{"compound": "Pt2SnBi3", "space_group": "Pm", "method": "r2SCAN+rVV10", "volume [Å³/atom]": 25.5}
{"compound": "rock-salt lanthanum monotelluride", "space_group": "Fm-3m", "measured": "volume 33.11 Å³/atom (diffraction)", "method": "r2SCAN+rVV10", "volume [Å³/atom]": 33.7}
{"compound": "beta-palladium hydride", "measured": "volume 8.52 Å³/atom (diffraction)", "method": "DFT-r2SCAN", "volume [Å³/atom]": 8.6}
{"compound": "MgPdBr6", "space_group": "Pnn2", "method": "r2SCAN+rVV10", "volume [Å³/atom]": 26.8}
{"compound": "LiZrRhPb", "space_group": "F-43m", "method": "DFT-r2SCAN", "volume [Å³/atom]": 17.4}
{"compound": "Ac2PbSb4", "space_group": "P-4m2", "method": "r2SCAN+rVV10", "volume [Å³/atom]": 34.9}
{"compound": "CaLa2S4", "space_group": "I-42d", "method": "DFT-r2SCAN", "volume [Å³/atom]": 23.6}
{"compound": "Hg3S2", "space_group": "C2/c", "method": "HSE06+D3", "volume [Å³/atom]": 23.6}
{"compound": "GdReO4Br2", "space_group": "I-4m2", "method": "r2SCAN+rVV10", "volume [Å³/atom]": 22.6}
{"compound": "CsTl2Bi3Te6", "space_group": "P-3m1", "method": "r2SCAN+rVV10", "volume [Å³/atom]": 36.6}
{"compound": "SrAlSi", "space_group": "P-6m2", "method": "DFT-r2SCAN", "volume [Å³/atom]": 24.9}
{"compound": "BaAuSi", "space_group": "P63/mmc", "method": "DFT-r2SCAN", "volume [Å³/atom]": 27.2}